Simulation summary

Sr2Mn2O5 (space group Pbam), -0.75% biaxial strain in the (010) plane by DFT-PBEsol (remark: not the ground state) => volume 12.4 Å³ per atom [experimental value: unstrained Sr2Mn2O5 (Pbam): volume = 12.58 Å³/atom (diffraction)]
Zr2TiC3 (space group P-3m1) by DFT (LDA) => density of states within about 0.2 eV of the Fermi level 0.151 states/eV per atom
PdNi7 (space group Pmmm), +1.5% biaxial strain in the (001) plane, other dimensions held by DFT-PBE => mean distance to the nearest neighbour 2.480 Å, shortest distance from Ni to its first shell of neighbours 2.460 Å, longest distance from Ni to its first shell of neighbours 2.843 Å
BaPbHf2O6 (space group P4/mmm) by HSE06@PBE => theoretical smallest direct gap 5.022 eV
Mg2Cd2SSeTe2 (space group Pmm2) by PET-OMat-S (machine-learned potential) => formation energy -0.80 eV per atom
MoNiSi (space group F-43m), on the lattice of NbNiSi by DFT-PBEsol => density of states within about 0.2 eV of the Fermi level 1.013 states/eV per atom, mean Fermi velocity 1.995 10⁵ m/s, spin polarisation near the Fermi level 22.02 %, shear modulus (Hill average) 43.28 GPa, Young's modulus (Hill average) 119.4 GPa, elastic constant C11 216.1 GPa
TiNbGe2 (space group Amm2), +1.5% biaxial strain in the (100) plane, other dimensions held by DFT-PBEsol => mean distance to the nearest neighbour 2.724 Å, shortest distance from Ti to its first shell of neighbours 2.715 Å, longest distance from Ti to its first shell of neighbours 3.106 Å
ordered Cd0.6Hg0.4S0.6Se0.4 (space group R3m) by DFT-PBE => bulk modulus 48 GPa
Ag2AlBZrO6 (space group R3m) by MACE-MPA-0 (machine-learned potential) => volume 13.2 Å³ per atom
Hf2Mo2CN3 (space group P-6m2) by DFT-PBEsol => formation energy -0.91 eV per atom
TiNbSi4 (space group F222), +1.5% biaxial strain in the (100) plane by DFT-PBEsol => density of states within about 0.2 eV of the Fermi level 0.279 states/eV per atom, energy relative to the unstrained cell 7.679 meV/atom, mean in-plane stress, positive in tension 5.839 GPa
ordered Ge0.25Si0.75O2 (space group C2), -0.5% biaxial strain in the (001) plane by HSE06@PBE => theoretical band gap 6.59 eV
Ta2VW3 (space group Cmmm) by SevenNet-0 (machine-learned potential) => formation energy -0.18 eV per atom
ordered In0.5Ga0.5Se0.5Te0.5 (space group Ima2) by DFT (r2SCAN) => formation energy -0.34 eV per atom
YGaAl2O6 (space group R32), R32 order with 0% unlike pairs by DFT (LDA) (remark: doubtful: it includes the strain energy of another functional's geometry) => energy relative to the R32 order with 100% unlike pairs -62.60 meV/atom
ordered W0.25Mo0.75S2, two-dimensional crystal, +3% uniaxial strain along a shortest lattice vector by GLLB-SC => theoretical band gap 1.91 eV